{"formula": "GaB4N3P2", "sg": "R3m, no. 160", "case": "(0001) biaxial strain, ε_∥ = +3%, ε_⊥ = 0", "xc": "PET-OMAD-S (machine-learned potential)", "energy relative to the unstrained structure [meV per atom]": 22.87, "mean in-plane normal stress in the tension-positive convention [GPa]": 12.46}
{"formula": "ordered Ba0.5Ca0.5CdO2", "sg": "P4/mmm, no. 123", "xc": "DFT-PBE", "lattice parameter a [Å]": 4.391, "unit-cell parameter c [Å]": 6.937, "density [g/cm3]": 5.787, "nearest-neighbor distance averaged over all atoms [Å]": 2.347}
{"formula": "TiHf2VO8", "sg": "P2, no. 3", "case": "cell parameters taken from TiHf2NbO8", "xc": "RPBE", "largest atomic spin magnetic moment [Bohr magnetons]": 0.981}
{"formula": "Ga2AlP3", "sg": "Cmc21, no. 36", "case": "Cmc21 ordering, 56% unlike pairs", "xc": "DFT-PBE", "E_form [eV/atom]": -0.48}
{"formula": "NiFe", "sg": "R-3m", "xc": "DFT-PBE", "atomic volume [A^3/atom]": 11.3, "experiment": "NiFe (P4/mmm): volume = 11.49 Å³/atom (diffraction)"}
{"formula": "cubic boron arsenide", "sg": "F-43m, no. 216", "xc": "DFT-PBE", "remark": "without LO-TO splitting", "highest Γ-point phonon frequency [cm⁻¹]": 680, "experiment": "highest zone-centre phonon = 698 cm⁻¹ (zinc blende, single crystal, 294 K, Raman spectroscopy)"}
{"formula": "InBN2", "sg": "P3m1, no. 156", "xc": "PET-MAD-S 1.6 (machine-learned potential)", "E_form [eV/atom]": 0.04}
{"formula": "ordered Hf0.25Zr0.75O2", "sg": "C2/m, no. 12", "case": "-3% [010] uniaxial strain", "xc": "BLYP", "calculated energy gap [eV]": 3.64}
{"formula": "In3GaP4", "sg": "P-4m2", "case": "+0.8% biaxial strain in the (001) plane", "xc": "HSE06@PBE", "calculated minimum vertical band gap [eV]": 1.241, "experiment": "In0.75Ga0.25P (P63mc): band gap = 1.6 eV (nanostructure, 10 K, photoluminescence assigned to band-to-band emission)"}
{"formula": "TlTeCl", "case": "atomically thin sheet", "xc": "PBE+D3(BJ)", "calculated minimum vertical band gap [eV]": 1.134}
{"formula": "SrHfO3 (strontium hafnate)", "sg": "Imma, no. 74", "case": "(001)-plane biaxial strain: +3%", "xc": "WC", "atomic volume [A^3/atom]": 14.0}
{"formula": "Zn2PF", "sg": "P-6m2", "xc": "DFT-r2SCAN", "atomic volume [A^3/atom]": 16.7}